r²SCAN+D3(BJ) predicts that AlNbAs2Cl2 (P2/m) (at 4 GPa) has an average volume per atom of 19.0 Å^3/atom. r2SCAN predicts that a sheet of WMoSe4 has a mean nearest-neighbour distance of 2.543 Å, a thickness excluding van der Waals radii of 3.732 Å, a unit-cell edge length a of 3.302 Å, a cell parameter along the b axis of 5.938 Å and a mean distance d_avg of the 3 nearest atoms from the Se site of 2.571 Å. r2SCAN gives SrCo₂Si₂O₈ (C2, monoclinic) a magnetization M of 0.61 μB/atom. PBEsol predicts that ScHfFe4 (F-43m) has an average volume per atom of 13.4 Å^3/atom. LDA predicts that CuCrTe2 (P-4m2) has a mean density of states in a window of roughly ±0.2 eV centred on E_F of 0.497 states/eV per atom, a spin polarisation near the Fermi level of 99.73 % and a largest on-site spin moment of 2.884 μB. HSEsol gives ordered CuIn₀.₅Ga₀.₅O₂ (P-3m1, trigonal) (under an applied pressure of 3 GPa) a calculated direct gap E_g,dir of 3.040 eV. PBE gives Bi₂RuFeO₆ (R3, rhombohedral) a magnetization M of 0.39 μB/atom. GLLB-SC predicts that Ca₂PI (R-3m, rhombohedral) (uniaxial strain ∥ [11-20]: -1.2%) has a calculated band gap of 3.29 eV. PBE gives Ag₅CuSn₂ (Pmm2, orthorhombic) (-1% (010) biaxial strain) an average volume per atom of 18.5 Å^3/atom. PBEsol predicts that Zr₄CAs₄ (I4/mmm, tetragonal) (-2.4% (001) biaxial strain) has a unit-cell edge length a of 4.528 Å, a c lattice constant of 22.28 Å, a density of 4.920 g cm⁻³, a mean nearest-neighbour distance of 2.492 Å, a shortest As–X distance (X in the first shell) of 2.605 Å and a longest As bond length in the first coordination shell of 2.813 Å. PBE predicts that TbFe₄Sb₈ (I4/mmm, tetragonal) has a unit-cell edge length a of 10.11 Å and a c lattice constant of 5.641 Å. r2SCAN predicts that TiSi₂O₆ (C2, monoclinic) (uniaxial strain ∥ [010]: -1%) (remark: doubtful) has an electron band mass of 6.99 m0. PBE predicts that ordered CuIn₀.₅Al₀.₅O₂ (P-3m1, trigonal) (uniaxial strain ∥ [0001]: -0.5%) has a strain energy of 0.345 meV atom⁻¹ and a uniaxial stress (tension positive) of -1.685 GPa. PBEsol predicts that YScGaN₃ (Imm2, orthorhombic) (under an applied pressure of 10 GPa) has an average volume per atom of 11.2 Å^3/atom. PBEsol gives Hf2Nb3N5 (R-3m) (at 5 GPa) a mean density of states in a window of roughly ±0.2 eV centred on E_F of 0.383 states/eV per atom. PBEsol gives TiSiC₂ (P3m1, trigonal) an electron band mass of 0.85 m0. PBE predicts that KNbO3 (Amm2) (started as Pm) has an average volume per atom of 13.4 Å^3/atom. In experiments on it, the volume is 12.94 Å³/atom (diffraction). PBE predicts that NaSr₂LaTi₄O₁₂ (P-42m, tetragonal) (-1.6% (001) biaxial strain) has a strain energy of 6.104 meV atom⁻¹ and a direction-averaged in-plane stress σ_ip (positive for tension) of -4.983 GPa. HSE06@PBE predicts that ordered Ga₀.₅Al₀.₅N (Pm, monoclinic) (-0.75% (100) biaxial strain) has a calculated band gap of 3.12 eV. MACE-MPA-0 (machine-learned potential) predicts that Ca₄PSbO (I4mm, tetragonal) has a minimum optical phonon frequency ω_min at the Γ point (imaginary modes negative) of 78.39 cm-1. PBEsol predicts that Ba₃Al₂Si₂ (Immm, orthorhombic) (-3% (100) biaxial strain) has an average volume per atom of 29.0 Å^3/atom. In the lab, unstrained Ba3Al2Si2 (Immm) shows a volume of 29.86 Å³/atom (diffraction). MACE-MPA-0 (machine-learned potential) gives SmSbTe (P4/nmm, tetragonal) (+3% (110) biaxial strain) a strain energy of 20.83 meV atom⁻¹ and a direction-averaged in-plane stress σ_ip (positive for tension) of 3.541 GPa. HSE06@PBE predicts that rutile-type ZrO₂ (P4₂/mnm, tetragonal) has a calculated band gap of 5.49 eV. Measurements on ZrO2 (phase not stated) find a band gap of 5.8 eV. LDA predicts that cubic perovskite RbMnF3 (Pm-3m) (+3% uniaxial strain along [110]) has an average volume per atom of 14.1 Å^3/atom. PBE0@PBE gives ordered W₀.₅Mo₀.₅Se₁.₇₅Te₀.₂₅ (Pm, monoclinic) (+2% (001) biaxial strain) a calculated band gap of 1.76 eV. LDA gives ZnGeO2 (P4/nmm) a calculated direct gap E_g,dir of 2.010 eV. PBEsol gives Hg₂P₃Cl (C2/c, monoclinic) (+1.6% strain along [100], no Poisson relaxation) a calculated band gap of 0.95 eV. HSEsol predicts that MgHg₂CoO₄ (Cm, monoclinic) (in the MgCd₂CoO₄ lattice) has a largest on-site spin moment of 2.411 μB. LDA gives ordered Ba₀.₅Ca₀.₅WO₄ (I-4, tetragonal) a calculated band gap of 4.04 eV. rev-vdW-DF2 gives Pt₃S₂Se₄ (C2/m, monoclinic) (uniaxial strain ∥ [010]: -2.4%) an average volume per atom of 20.1 Å^3/atom. MACE-MPA-0 (machine-learned potential) predicts that Ag6Al5GaO12 (P-31m) has a second-order elastic constant C44 of 30.89 GPa. PBE gives ordered Ta₀.₅Nb₀.₅Co₃ (P4/mmm, tetragonal) (uniaxial strain ∥ [001]: +2.4%) an average volume per atom of 12.1 Å^3/atom.